DFT results

crystal & space group & case & functional & remark & result & measured \\
\hline
(01-17)-oriented trigonal ordered In0.25Ga0.75S surface & P3m1 & - & r²SCAN+rVV10 & perhaps lowered by a distortion & surface energy 0.66 J/m² & - \\
Ni2Be2Si & P3m1 & - & r2SCAN & - & bulk modulus 171 GPa & - \\
cubic O4PbSr3 & I-43m & - & r²SCAN, without spin-orbit coupling, averaged at 300 K, over all directions & - & mean hole mass 0.30 mₑ & - \\
triclinic Al6As4O15 & P-1 & - & HSE06 & - & calculated band gap 5.26 eV & - \\
monoclinic ordered TaGe0.25Si1.75 & C2 & - & PBEsol & - & volume 14.6 Å³ per atom & - \\
trigonal DyOSi3 & P-3m1 & - & r²SCAN+rVV10 & - & bulk modulus 110 GPa & - \\
triclinic GeLiTe2 & P-1 & temperature: 600, bands: hse06, doping: 21 & Boltzmann transport with scattering in proportion to the density of states (r²SCAN's bands fitted to HSE06's, with spin-orbit coupling) & - & Seebeck coefficient with 10²¹ electrons per cm³ at 600 K, with scattering in proportion to the density of states 24 μV/K; Seebeck coefficient with 10²¹ holes per cm³ at 600 K, with scattering in proportion to the density of states 26 μV/K & - \\
monoclinic AsCuTe2 & Cc & - & r²SCAN+rVV10 & - & volume 27.6 Å³ per atom & - \\
tetragonal Ga2Se5 & I4/m & - & r²SCAN with independent particles and HSE06's gap & - & spread of the onset of absorption between polarisations 0.23 eV; electronic permittivity by independent particles 10.65; limiting solar efficiency of a film 500 nm thick 15.0 %; absorption coefficient at 589 nm 0.00 per μm & - \\
rhombohedral La2MgS2Si2 & R-3m & - & PBEsol & - & density 4.73 g/cm³; energy above competing phases 33 meV/atom; states at Fermi level 0.25 per eV per atom & - \\
cubic Ga4MgO8Tl & F-43m & - & r2SCAN & - & bulk modulus 170 GPa & - \\
trigonal GeMn2 & P-3m1 & - & r2SCAN & - & formation energy -0.07 eV per atom & - \\
orthorhombic CsCuO & Cmcm & - & r²SCAN+U & - & volume 25.9 Å³ per atom & volume = 25.60 Å³/atom (diffraction) \\
(100)-oriented orthorhombic Rh5Si3 surface & Pbam & - & r2SCAN & - & work function 4.57 eV & - \\
monoclinic ordered Ba0.25Sr0.75HfGeO5 & P2 & - & r2SCAN & - & volume 14.2 Å³ per atom & - \\
orthorhombic Ag2PdPtS4 & Pbam & - & r2SCAN & - & formation energy -0.31 eV per atom & - \\